{"formula": "SrCd₂N₂", "sg": "P3̄m1", "xc": "vdW-DF3-opt2", "volume per atom [Å3/atom]": 17}
{"formula": "BaPbTa₂O₆", "sg": "P4/mmm", "xc": "vdW-DF3-opt1", "volume per atom [Å3/atom]": 13}
{"formula": "Sn₄SO₇", "sg": "R3", "xc": "r2SCAN", "volume per atom [Å3/atom]": 12}
{"formula": "Ba3SrFe2Se9", "sg": "P3m1", "xc": "PBEsol", "remark": "not the ground state", "volume per atom [Å3/atom]": 28}
{"formula": "BeHgPbSe₄", "sg": "Aem2", "xc": "MACE-MPA-0 (machine-learned potential)", "volume per atom [Å3/atom]": 28}
{"formula": "NbTiMoS6", "sg": "P3m1", "case": "+2% biaxial strain in the (0001) plane", "xc": "GFN1-xTB (tight binding)", "remark": "doubtful: it relaxed to a cell whose proportions differ from the given one's by over 8%", "volume per atom [Å3/atom]": 17}
{"formula": "hexagonal close-packed Sn", "xc": "SevenNet-l3i5 (machine-learned potential)", "volume per atom [Å3/atom]": 28, "measured": "Sn (I41/amd): volume = 27.05 Å³/atom (diffraction)"}
{"formula": "CaPdSi3", "sg": "Cmmm", "xc": "PBEsol", "volume per atom [Å3/atom]": 18}
{"formula": "TaAg₅", "sg": "P4/mmm", "xc": "EAM (force field)", "volume per atom [Å3/atom]": 17}
{"formula": "fluorite-type SiO₂", "xc": "r2SCAN", "volume per atom [Å3/atom]": 8, "measured": "SiO2 (P3121): volume = 12.58 Å³/atom (diffraction)"}
{"formula": "ZrTiIr", "sg": "Imma", "case": "+1% biaxial strain in the (001) plane", "xc": "PET-MAD-S 1.6 (machine-learned potential)", "volume per atom [Å3/atom]": 18}
{"formula": "kesterite Cu2ZnSnSe4", "sg": "I-4", "case": "-2% uniaxial strain along [100]", "xc": "vdW-DF2", "volume per atom [Å3/atom]": 26, "measured": "unstrained Cu2ZnSnSe4 (I-42m): volume = 22.93 Å³/atom (diffraction)"}
{"formula": "Y₅As", "sg": "R3̄m", "xc": "r2SCAN", "volume per atom [Å3/atom]": 32}
{"formula": "SnMo₃S₂Se₆", "sg": "P3m1", "xc": "r²SCAN+D3(BJ)", "volume per atom [Å3/atom]": 21}
{"formula": "Sc₄InSnC₂", "sg": "P6̄m2", "xc": "r2SCAN", "volume per atom [Å3/atom]": 18}
{"formula": "PbBi₂O₆", "sg": "P3̄1m", "xc": "WC", "volume per atom [Å3/atom]": 16}